Computed values

We ran r²SCAN+rVV10 on PdCrO4 [Cmcm] and found that its B_0 is 61 GPa. When cadmium iodide [R3m] is calculated with r²SCAN+rVV10, the volume is 35.9 Å³ per atom. In the lab, it shows a volume of 35.47 Å³/atom (diffraction).